DFT results

According to rigid-ion Morse (force field), BaSrTi2O6 (P4mm) (+1.6% biaxial strain in the (001) plane) (remark: doubtful) has a strain-induced change in total energy of 4.343 meV atom⁻¹ and a mean in-plane normal stress in the tension-positive convention of 3.419 GPa. At the DFT (PBEsol) level, AgAlSe2 (Pm) shows a ΔHf of -0.22 eV per atom. At the DFT (PBE) level, ordered Mg0.2Cd0.8S (R3m) shows a CBM effective mass of 0.15 m_0. According to PET-OMat-S (machine-learned potential), thortveitite-type Mn2V2O7 (+2% biaxial strain in the (100) plane) has a volume of 13.5 Å3/atom. Measurements on unstrained Mn2V2O7 (C2/m) find a volume of 12.85 Å³/atom (diffraction). At the DFT (PBEsol) level, half-Heusler TiPtGe (F-43m) shows a Hill-averaged Poisson ratio of 0.330, a polycrystalline P-wave velocity of 5.013 km s⁻¹, a transverse sound velocity vt of the polycrystalline aggregate of 2.526 km s⁻¹ and an elastic Debye temperature θD of 326.4 K. According to DFT-LDA, AlGaO3 (R3c) has a ΔHf of -2.80 eV per atom. At the AM05 level, wurtzite AlAs (P63mc) (-2% biaxial strain in the (10-10) plane) shows a frequency of the lowest Γ-point optical mode (negative values denote imaginary frequencies) of 63.22 cm-1. According to DFT (PBE), Ba2AgSb (Fm-3m) (remark: doubtful: the gap is so narrow that the bands may be inverted) has a harmonic mean of the directional hole effective masses of 0.221 m_0. According to rev-vdW-DF2, CdCl2-type NiI2 (remark: not the ground state) has a largest atomic spin magnetic moment of 1.201 μB. Experimentally, it has an ordered moment of 1.6 μB (for Ni, at 4.2 K). According to PBE+D3(BJ), rock-salt BaSe (Fm-3m) (at 1 GPa) has a volume of 34.9 Å3/atom. Measurements on BaSe (Fm-3m) at ambient pressure find a volume of 35.94 Å³/atom (diffraction). At the r2SCAN meta-GGA level, BP (P-6m2) (remark: doubtful: it includes the strain energy of another functional's geometry) shows a relative energy vs. the sphalerite-type polymorph of 1458 meV atom⁻¹. At the LDA+U level, ordered Hf0.5Zr0.5O2 (P-4m2) shows a volume of 10.7 Å3/atom. According to DFT (PBEsol), pyrite-type CdS2 (Pa-3) (+3% uniaxial strain along [111], other dimensions held) has a theoretical smallest direct gap of 1.293 eV. According to DFT (PBEsol), Hf4Ti3N7 (C2/m) (-2% uniaxial strain along [010]) has a volume of 10.5 Å3/atom. At the SevenNet-l3i5 (machine-learned potential) level, Mg3SSe2 (Imm2) shows a volume of 25.6 Å3/atom. At the r2SCAN meta-GGA level, Al8P3As5 (Amm2) shows a harmonic mean of the directional hole effective masses of 0.332 m_0.